## In4NPAs2 (P-4m2)
PET-OMAD-S (machine-learned potential) results
remark: without LO-TO splitting
highest phonon wavenumber at q = 0 (without LO–TO splitting): 392 cm⁻¹

## alpha-TeO2 (#92), +1.2% uniaxial strain along [100]
DFT (r2SCAN) results
remark: without LO-TO splitting
highest phonon wavenumber at q = 0 (without LO–TO splitting): 779 cm⁻¹
expt.: TeO2 (P41212): highest zone-centre phonon = 786 cm⁻¹ (at 85 K, by Raman scattering, on a single crystal)

## SnCGeSi5 (Pmm2), +4.5% shear strain between [001] and [010]
hybrid DFT (HSE06) results
remark: without LO-TO splitting
highest phonon wavenumber at q = 0 (without LO–TO splitting): 696 cm⁻¹

## titanium fluoride TiF (#166), -2% biaxial strain in the (0001) plane
rVV10 results
remark: without LO-TO splitting
highest phonon wavenumber at q = 0 (without LO–TO splitting): 525 cm⁻¹

## intermetallic Nb3WSn2 (#38)
hybrid DFT (HSE06) results
remark: without LO-TO splitting
highest phonon wavenumber at q = 0 (without LO–TO splitting): 234 cm⁻¹

## sodium selenide NaSe (#160)
DFT-PBEsol results
remark: without LO-TO splitting
highest phonon wavenumber at q = 0 (without LO–TO splitting): 239 cm⁻¹

## intermetallic BaMgAg (#129)
DFT (r2SCAN) results
remark: without LO-TO splitting
highest phonon wavenumber at q = 0 (without LO–TO splitting): 203 cm⁻¹

## Ga2AlP2As (#119)
PET-OMat-S (machine-learned potential) results
remark: without LO-TO splitting
highest phonon wavenumber at q = 0 (without LO–TO splitting): 423 cm⁻¹

## BaSrZnTeO6 (Cm)
DFT-PBEsol results
remark: without LO-TO splitting
highest phonon wavenumber at q = 0 (without LO–TO splitting): 692 cm⁻¹

## tantalum oxide Ta2O5 (#65), at 3 GPa
PET-OMAD-S (machine-learned potential) results
remark: without LO-TO splitting
highest phonon wavenumber at q = 0 (without LO–TO splitting): 852 cm⁻¹

## BiCuOTe (#129)
DFT-PBEsol results
remark: without LO-TO splitting
highest phonon wavenumber at q = 0 (without LO–TO splitting): 380 cm⁻¹

## Hf3CN2 (#71), on the lattice of Hf3BN2
DFT (r2SCAN) results
remark: without LO-TO splitting
highest phonon wavenumber at q = 0 (without LO–TO splitting): 590 cm⁻¹

## intermetallic ZrVSn (#129)
HISS+SOC results
remark: without LO-TO splitting
highest phonon wavenumber at q = 0 (without LO–TO splitting): 307 cm⁻¹

## barium iron oxide BaFeO3 (#221)
BEEF-vdW results
remark: without LO-TO splitting
highest phonon wavenumber at q = 0 (without LO–TO splitting): 422 cm⁻¹

## intermetallic WCo3Al2 (#123), -1.5% biaxial strain in the (001) plane
DFT-PBEsol results
remark: without LO-TO splitting
highest phonon wavenumber at q = 0 (without LO–TO splitting): 393 cm⁻¹

## lanthanum nickel germanide LaNi2Ge2 (#139)
DFT (r2SCAN) results
remark: without LO-TO splitting
highest phonon wavenumber at q = 0 (without LO–TO splitting): 235 cm⁻¹

## CsScS2 (P63/mmc), -1.5% uniaxial strain along [1-100]
DFT (LDA) results
remark: without LO-TO splitting
highest phonon wavenumber at q = 0 (without LO–TO splitting): 375 cm⁻¹

## intermetallic Ti2Pb (#63)
DFT (r2SCAN) results
remark: without LO-TO splitting
highest phonon wavenumber at q = 0 (without LO–TO splitting): 255 cm⁻¹

## Ta2Sn2S7Se (#156), +1.5% uniaxial strain along [11-20], other dimensions held
rVV10 results
remark: without LO-TO splitting
highest phonon wavenumber at q = 0 (without LO–TO splitting): 350 cm⁻¹

## yttrium zirconium phosphide Y2ZrP3 (#139)
DFT (r2SCAN) results
remark: without LO-TO splitting
highest phonon wavenumber at q = 0 (without LO–TO splitting): 334 cm⁻¹

## AuGeP (#160)
DFT-PBEsol results
remark: without LO-TO splitting
highest phonon wavenumber at q = 0 (without LO–TO splitting): 239 cm⁻¹

## LaIr3Ni2 (P6/mmm)
DFT-PBEsol results
remark: without LO-TO splitting
highest phonon wavenumber at q = 0 (without LO–TO splitting): 286 cm⁻¹

## GeSi3 (R3m)
DFT (r2SCAN) results
remark: without LO-TO splitting
highest phonon wavenumber at q = 0 (without LO–TO splitting): 500 cm⁻¹
expt.: Si0.75Ge0.25 (diamond-type random alloy, Fd-3m): highest zone-centre phonon = 502 cm⁻¹ (film, 300 K, Raman scattering)

## HfCuSiP (#129)
DFT-PBEsol results
remark: without LO-TO splitting
highest phonon wavenumber at q = 0 (without LO–TO splitting): 355 cm⁻¹

## intermetallic CaLaIrCu (#38)
vdW-DF-C09 results
remark: without LO-TO splitting
highest phonon wavenumber at q = 0 (without LO–TO splitting): 203 cm⁻¹

## Ni2Ir (P-6m2)
hybrid DFT (HSE06) results
remark: doubtful: the run may have ended in a false, metastable or unconverged electronic or spin state; without LO-TO splitting
highest phonon wavenumber at q = 0 (without LO–TO splitting): 296 cm⁻¹

## gold aluminum sulfide AuAlS2 (#166)
SG4 results
remark: without LO-TO splitting
highest phonon wavenumber at q = 0 (without LO–TO splitting): 477 cm⁻¹

## HfTiN2S (I4mm), -1% biaxial strain in the (001) plane
DFT (r2SCAN) results
remark: without LO-TO splitting
highest phonon wavenumber at q = 0 (without LO–TO splitting): 692 cm⁻¹

## Si3Ge2Sn (#119), at 1 GPa
DFT (r2SCAN) results
remark: without LO-TO splitting
highest phonon wavenumber at q = 0 (without LO–TO splitting): 467 cm⁻¹

## GaAl5P5As (#8), at 3 GPa
DFT-PBEsol results
remark: without LO-TO splitting
highest phonon wavenumber at q = 0 (without LO–TO splitting): 457 cm⁻¹

## CdMg2S2Se (R3m), at 4 GPa
DFT-PBEsol results
remark: without LO-TO splitting
highest phonon wavenumber at q = 0 (without LO–TO splitting): 365 cm⁻¹

## L12 NbRu3
DFT (LDA) results
remark: without LO-TO splitting
highest phonon wavenumber at q = 0 (without LO–TO splitting): 218 cm⁻¹